Calculated properties

| formula | symmetry | case | method | remark | result | measured |
|---|---|---|---|---|---|---|
| ScSiTe3 | P-31m | - | DFT (LDA) | doubtful: it includes the strain energy of another functional's geometry | energy of formation -0.66 eV per atom | - |
| Hf2Zn3In | Fmmm | neutral missing hafnium atom (VHf) (next to 2 Hf, 4 In and 8 Zn), vs. pure elements, 36 atoms/cell | DFT-HSE06 | doubtful: it includes the strain energy of another functional's geometry | defect formation energy 1.97 eV | - |
| HgCdSTe | R3m | phosphorus substitutional on sulfur (PS), 1/7 substitution | DFT-r2SCAN | - | computed gap between filled and empty levels 0.000 eV | - |
| HfPdGa | P-62c | - | DFT-PBEsol | - | density of states within about 0.4 eV of the Fermi level 0.433 states/eV per atom | - |
| La2Pt3HfGe4 | C222 | - | DFT-PBEsol | - | density of states within about 0.4 eV of the Fermi level 0.392 states/eV per atom | - |
| Sc4InAlN6 | Pmm2 | neutral scandium-on-aluminum antisite (ScAl), vs. pure elements, 48 atoms/cell | DFT-PBEsol | - | defect formation energy -1.93 eV | - |
| SnGeBi4Te8 | - | sheet | N12-SX | - | computed widest gap near the Fermi level 1.035 eV; computed gap between filled and empty levels 1.035 eV | - |
| BaSeS | Cmcm | - | rev-vdW-DF2 | - | mean electron mass 0.81 electron masses | - |
| Ba2TaAs3 (100) surface | Cmcm | 12.8 Å thick layer | DFT-PBEsol | - | work function 2.30 eV | - |
| Au3Sb2 | - | (0001) slab, ≈8 Å thick, Au → Pt substitution at the outermost Au sites | DFT-PBEsol | - | mean distance to the nearest neighbour 2.637 Å; height between the outermost atoms 6.253 Å; distance from a replaced site to the nearest atom of the rest of the film 2.575 Å | - |
| Ir2BiO6 | P-31m | neutral Bi-on-Ir antisite, 27-atom cell, from the pure elements | DFT-r2SCAN | not the ground state | defect formation energy -0.46 eV | - |
| Cs3AgF4 (100) surface | Immm | 6.0 Å thick layer | r2SCAN+rVV10 | - | computed smallest direct gap 1.361 eV | - |
| A15 W3Si | - | neutral missing tungsten atom (VW), supercell size: 32 atoms, chemical potential limit: Si-rich | DFT-HSE06 | doubtful: it includes the strain energy of another functional's geometry | defect formation energy 1.91 eV | - |
| sodium nickel oxide | P21/c | - | DFT-PBEsol | - | density of states within about 0.2 eV of the Fermi level 0.199 states/eV per atom; spin polarisation near the Fermi level 94.70 %; largest spin moment on one atom 0.721 μB | NaNiO2 (monoclinic Jahn-Teller distorted layered structure, C2/m): ordered moment = 1 μB (powder, for Ni, neutron diffraction) |
| TaCu2Zn3 | P4/mmm | neutral copper-on-tantalum antisite (CuTa), vs. pure elements, 24 atoms/cell | PET-MAD-S 1.6 (machine-learned potential) | - | defect formation energy 0.62 eV | - |
| Zr8Cu (100) surface | I4/mmm | 4.7 Å thick layer | DFT-HSE06 | - | computed band gap 0.00 eV | - |
| Sc2CoAs | Amm2 | - | BLYP | - | density of states within about 0.4 eV of the Fermi level 0.729 states/eV per atom | - |
| Ba4Ru3O10 | Cmce | iron substitutional on ruthenium (FeRu) (site 1 of 2), 1/6 substitution | DFT-r2SCAN | - | lattice constant a 5.799 Å; lattice constant b 13.21 Å; lattice constant c 13.05 Å; mean distance from the doped site to its 6 nearest neighbours 1.928 Å; change in volume per atom -0.534 % | - |
| Ca5Sn2Sb | Fmmm | - | HISS | - | density of states within about 0.4 eV of the Fermi level 0.239 states/eV per atom | - |
| RuRhAl2 | Fm-3m | neutral missing rhodium atom (VRh), vs. pure elements, 32 atoms/cell | SevenNet-l3i5 (machine-learned potential) | - | defect formation energy 2.37 eV | - |
| Ta4Cr | - | (100) slab, ≈7-Å-thick layer, film plane {210} in the underlying cubic frame, outermost Ta exchanged for V | SCAN+rVV10 | doubtful | largest spin moment on one atom 2.078 μB | - |
| V3B3C | Cmcm | - | DFT-PBEsol | without LO-TO splitting | top optical phonon 970 cm⁻¹ | - |
| Mg3Y2CuAu | Amm2 | - | HISS+SOC | - | computed band gap 0.00 eV | - |
| Ge6SSe4Te | P1 | iodine substitutional on tellurium (ITe), 1/4 substitution | DFT-HSE06 | - | computed widest gap near the Fermi level 0.515 eV; computed gap between filled and empty levels 0.000 eV | - |